First-principles data

Calculations on intermetallic MoWRu4Co2 (#187) (-2% biaxial strain parallel to (0001)) with PET-OMat-S (machine-learned potential) yield a volume of 13.4 Å³ per atom.
Calculations on Pb2Ge5Si5 (#156) (-1.6% biaxial strain parallel to (0001)) with MACE-MPA-0 (machine-learned potential) yield a volume of 24.4 Å³ per atom.
With DFT (PBE), we obtain for monoclinic AlNbO4 (+1% [100] uniaxial strain) a volume of 12.1 Å³ per atom.
Calculations on intermetallic VSn2 (#181) (+2.4% [0001] uniaxial strain) with DFT (PBEsol) yield a volume of 19.3 Å³ per atom. As measured, unstrained VSn2 (Fddd) has a volume of 20.24 Å³/atom (diffraction).
With DFT (PBE), we obtain for RbC8 (P6/mmm) (+2% biaxial strain in the (0001) plane) a volume of 14.1 Å³ per atom.
Calculations on magnesium zinc oxide (MgZn2O3) (#36) (+3% biaxial strain parallel to (001)) with DFT (PBEsol) yield a volume of 12.1 Å³ per atom.
With DFT (PBEsol), we obtain for Sr2Cu2SiGe (Pmm2) a volume of 22.4 Å³ per atom.
Calculations on titanium molybdenum nitride (TiMoN2) (#164) with DFT (PBE) yield a volume of 9.9 Å³ per atom.
With PBE+U, we obtain for Eu2Fe4P3As (#38) a volume of 16.5 Å³ per atom.
With DFT (PBE), we obtain for tin germanide (Sn3Ge5) (#156) (+1% [1-100] uniaxial strain) a volume of 28.5 Å³ per atom.
Calculations on titanium tantalum niobium nitride (Ti2TaNbN4) (#25) with SevenNet-0 (machine-learned potential) yield a volume of 10.3 Å³ per atom.
With rSCAN, we obtain for SiO2 (#5) a volume of 17.0 Å³ per atom. Measurements on SiO2 (P3121) find a volume of 12.58 Å³/atom (diffraction).
With MACE-MPA-0 (machine-learned potential), we obtain for YAs3O8 (Cm) a volume of 11.5 Å³ per atom.
With DFT (PBEsol), we obtain for intermetallic NiFe (#59) (+2% biaxial strain parallel to (001)) a volume of 11.1 Å³ per atom. In the lab, unstrained NiFe (P4/mmm) shows a volume of 11.49 Å³/atom (diffraction).
Calculations on D023 HfAl3 (+2.25% biaxial strain parallel to (100)) with DFT (PBE) yield a volume of 17.8 Å³ per atom.
With DFT (PBEsol), we obtain for PbCdSSe (#156) a volume of 31.7 Å³ per atom.